Calculations on AuScZn2 in Fm-3m (on the lattice of AuAgZn2) with revPBE (remark: without LO-TO splitting) yield a highest zone-center phonon of 259 cm⁻¹.
With DFT-PBEsol, we obtain for δ′-NbN (remark: without LO-TO splitting) a highest zone-center phonon of 661 cm⁻¹.
Calculations on BaSi in Cmcm (under an applied pressure of 1.5 GPa) with SevenNet-l3i5 (machine-learned potential) (remark: without LO-TO splitting) yield a highest zone-center phonon of 272 cm⁻¹.
Calculations on Fe2PtNi in I4/mmm with SevenNet-0 (machine-learned potential) (remark: without LO-TO splitting) yield a highest zone-center phonon of 214 cm⁻¹.
Calculations on MoSi4C5 in P3m1 with MACE-MPA-0 (machine-learned potential) (remark: without LO-TO splitting) yield a highest zone-center phonon of 836 cm⁻¹.
With PET-OMat-S (machine-learned potential), we obtain for Cd3Cu3P4 in P-42m (remark: without LO-TO splitting) a highest zone-center phonon of 307 cm⁻¹.
Calculations on B11 ZrAg in P4/nmm (-1.5% biaxial strain in the (100) plane, other dimensions held) with EAM (force field) (remark: without LO-TO splitting) yield a highest zone-center phonon of 201 cm⁻¹.
With DFT-PBEsol, we obtain for Co2OS in P-6m2 (under an applied pressure of 2.5 GPa) (remark: without LO-TO splitting) a highest zone-center phonon of 438 cm⁻¹.
Calculations on delta-AuSn with PET-MAD-S 1.6 (machine-learned potential) (remark: without LO-TO splitting) yield a highest zone-center phonon of 160 cm⁻¹.
With DFT (LDA), we obtain for naquite (FeSi) (under an applied pressure of 2 GPa) (remark: without LO-TO splitting) a highest zone-center phonon of 495 cm⁻¹. In experiments on FeSi (cubic B20, P213) at ambient pressure, the highest zone-centre phonon is 436 cm⁻¹ (Raman scattering).
Calculations on Na2TaNbO6 in Pmm2 with MACE-MPA-0 (machine-learned potential) (remark: without LO-TO splitting) yield a highest zone-center phonon of 879 cm⁻¹.
Calculations on cubic ZnS (-1.2% equibiaxial strain in (001)) with DFT (LDA) (remark: without LO-TO splitting) yield a highest zone-center phonon of 303 cm⁻¹. As measured, unstrained ZnS (F-43m) has a highest zone-centre phonon of 277.5 cm⁻¹ (16 K, Raman scattering).
With PET-OMat-S (machine-learned potential), we obtain for PbSn2SSe2 in P-3m1 (remark: without LO-TO splitting) a highest zone-center phonon of 183 cm⁻¹.
Calculations on RbF in Fm-3m (-1% uniaxial strain parallel to [110]) with DFT (LDA) (remark: without LO-TO splitting) yield a highest zone-center phonon of 178 cm⁻¹. When unstrained RbF (Fm-3m) is measured, the highest zone-centre phonon is 156 cm⁻¹ (far-infrared reflection).
Calculations on wurtzite GaP in P63mc with DFT-PBE (remark: without LO-TO splitting) yield a highest zone-center phonon of 354 cm⁻¹. When GaP (F-43m) is measured, the highest zone-centre phonon is 364.8 cm⁻¹ (far-infrared ellipsometry).
With PBEsol+D3(BJ), we obtain for CuCa2GaSe4 in I-42m (remark: without LO-TO splitting) a highest zone-center phonon of 257 cm⁻¹.
With DFT (LDA), we obtain for Ti2GaAl in P4/mmm ((001) in-plane biaxial strain of +2.25%, no out-of-plane cell relaxation) (remark: without LO-TO splitting) a highest zone-center phonon of 291 cm⁻¹.
Calculations on In2Sb2PAs3 in Pmm2 with SevenNet-l3i5 (machine-learned potential) (remark: without LO-TO splitting) yield a highest zone-center phonon of 215 cm⁻¹.
Calculations on NaAlSi in P4/nmm (-0.5% equibiaxial strain in (110)) with DFT-PBE (remark: without LO-TO splitting) yield a highest zone-center phonon of 396 cm⁻¹.
Calculations on B2 NiAl in Pm-3m with DFT (LDA) (remark: without LO-TO splitting) yield a highest zone-center phonon of 308 cm⁻¹.
With PBE+D3(BJ), we obtain for Al4Se3S in P3m1 (remark: without LO-TO splitting) a highest zone-center phonon of 470 cm⁻¹.
Calculations on a sheet of TaS2 with DFT-r2SCAN (remark: without LO-TO splitting) yield a highest zone-center phonon of 375 cm⁻¹.
Calculations on Nb2O5 in Pmmn with r2SCAN+rVV10 (remark: without LO-TO splitting) yield a highest zone-center phonon of 984 cm⁻¹. Measurements on Nb2O5 (H, P2/m) find a highest zone-centre phonon of 995 cm⁻¹ (298 K).
Calculations on MgGeN2 in P3m1 with DFT-PBE (remark: without LO-TO splitting) yield a highest zone-center phonon of 791 cm⁻¹.
With DFT-PBE, we obtain for InGaAs2 in P3m1 (in the InGaP2 lattice) (remark: without LO-TO splitting) a highest zone-center phonon of 277 cm⁻¹.
Calculations on Sr2HfSiO6 in Fm-3m with r2SCAN+D3(BJ)-ATM (remark: without LO-TO splitting) yield a highest zone-center phonon of 870 cm⁻¹.
With DFT-r2SCAN, we obtain for Cd2SSe in P3m1 (remark: without LO-TO splitting) a highest zone-center phonon of 261 cm⁻¹.
Calculations on a free-standing 2D crystal of WMoSe4 (under an in-plane biaxial strain of -2%) with PET-MAD-S 1.6 (machine-learned potential) (remark: without LO-TO splitting) yield a highest zone-center phonon of 342 cm⁻¹.
With DFT-r2SCAN, we obtain for GaAl5As6 in Pmm2 (remark: without LO-TO splitting) a highest zone-center phonon of 388 cm⁻¹.
With SevenNet-0 (machine-learned potential), we obtain for LaNi3B4O12 in R32 (remark: without LO-TO splitting) a highest zone-center phonon of 1137 cm⁻¹.
With DFT-PBEsol, we obtain for willemite-II Si3N4 ((110) in-plane biaxial strain of -4.5%, no out-of-plane cell relaxation) (remark: without LO-TO splitting) a highest zone-center phonon of 1049 cm⁻¹. As measured, unstrained Si3N4 (P63/m) has a highest zone-centre phonon of 1047 cm⁻¹ (Raman).
With DFT-PBE, we obtain for Ge11Si in Cm (remark: without LO-TO splitting) a highest zone-center phonon of 364 cm⁻¹.